Calculated properties

We ran r2SCAN+D3(BJ) on HfSn2S3Se3 (space group P3m1) and found that its volume per atom is 24 Å3/atom.

When Ti3InB (space group Pm-3m) is calculated with optPBE-vdW, the volume per atom is 16 Å3/atom.

When NaBaLaWO6 (space group F-43m) is calculated with PBEsol, the softest optical mode frequency at q = 0 (negative if unstable) is -140.2 1/cm.

We ran SevenNet-0 (machine-learned potential) on hcp Al (+0.8% uniaxial strain along [0001]) and found that its volume per atom is 16 Å3/atom. Experiment gives unstrained Al (Fm-3m) a volume of 16.60 Å³/atom (diffraction).

We ran PBEsol on MgRuGa (space group Pmmm) (+2.4% biaxial strain in the (100) plane, other dimensions held) (remark: without LO-TO splitting) and found that its highest Γ-point phonon frequency is 287 1/cm.

We ran HSE06 on Be2Ti (space group P6/mmm) and found that its volume per atom is 11 Å3/atom.

When inverse perovskite Ti3InN (+1% biaxial strain in the (001) plane) is calculated with LDA, the strain-induced change in total energy is 0.926 meV per atom and the average in-plane stress (tensile positive) is 1.452 GPa.

When LiZn2AlO4 (space group I-42m) is calculated with PBEsol, the volume per atom is 11 Å3/atom.

We ran r²SCAN on Sr2Mg3O5 (space group Immm) and found that its volume per atom is 13 Å3/atom.

We ran optB86b-vdW on SrMg3SnN4 (space group Cm) (+2.25% biaxial strain in the (001) plane) and found that its computed bandgap energy is 1.1 eV.

We ran r²SCAN on BeZnSnSiAs4 (space group I-4) and found that its ΔEf is -0.2 eV/atom.

When Nb2Ru3In (space group P4/mmm) is calculated with HSE06, the volume per atom is 16 Å3/atom.

When CaRuPtSi2 (space group I-4m2) is calculated with PBEsol, the ΔEf is -0.9 eV/atom.

When PtAl4Si (space group R-3m) is calculated with OFR2, the ΔEf is -0.5 eV/atom.

We ran PBEsol on TiAl3-type VPt3 (+2% biaxial strain in the (100) plane) and found that its volume per atom is 15 Å3/atom. In experiments on unstrained VPt3 (I4/mmm), the volume is 14.36 Å³/atom (diffraction).

We ran MS1 on Al6WO12 (space group R-3) and found that its ΔEf is -2.8 eV/atom.

We ran OFR2 on PbZn3S2Se2 (space group Cmm2) and found that its ΔEf is -0.6 eV/atom.

When InAl2NAs2 (space group Imm2) (-2.25% biaxial strain in the (100) plane, other dimensions held) is calculated with PET-OMat-S (machine-learned potential) (remark: without LO-TO splitting), the highest Γ-point phonon frequency is 736 1/cm.

We ran HSE06 on CsGeSbI6 (space group P312) (at 4 GPa) and found that its computed smallest valence-to-conduction band gap at the same k-point is 2.663 eV.

We ran r²SCAN on SiC (space group I212121) (at 10 GPa) and found that its volume per atom is 10 Å3/atom. Measurements on SiC (R3m) at ambient pressure find a volume of 10.33 Å³/atom (diffraction).

We ran mTASK on BaHBrCl (space group Pm) (+0.5% biaxial strain in the (001) plane) and found that its computed smallest valence-to-conduction band gap at the same k-point is 7.983 eV.

When Rh4NiRuAl6 (space group I4/mmm) is calculated with PET-OMat-S (machine-learned potential) (remark: without LO-TO splitting), the highest Γ-point phonon frequency is 380 1/cm.

We ran r²SCAN on Na3LiH4Te4 (space group P1) (remark: doubtful) and found that its εs is 5.

We ran r2SCAN+D4 on MgZn4Se3Te2 (space group R3m) and found that its computed smallest valence-to-conduction band gap at the same k-point is 1.277 eV.